Computed values

InGa7P5As3 in Cm, under uniaxial strain of +2% in the [010] direction, other dimensions fixed | GFN1-xTB (tight binding) | energy relative to the unstrained structure 3.240 meV per atom | applied uniaxial stress (σ > 0 for tension) 2.207 GPa
half-Heusler TiPtGe in F-43m | DFT (PBE) | ΔE_f -0.87 eV atom⁻¹
CrMoO6, 2D form, +0.5% equibiaxial in-plane strain | DFT (PBEsol) (remark: doubtful) | ionization potential 8.68 eV
t-Se, -3.6% (0001) biaxial strain | r2SCAN+rVV10 (remark: doubtful: it relaxed to a cell whose proportions differ from the given one's by over 8%; without LO-TO splitting) | maximum zone-center phonon frequency (no LO-TO splitting) 218 cm-1 [measured: unstrained Se (chain-structured selenium, P3121): highest zone-centre phonon 236 cm⁻¹ (powder, Raman spectroscopy)]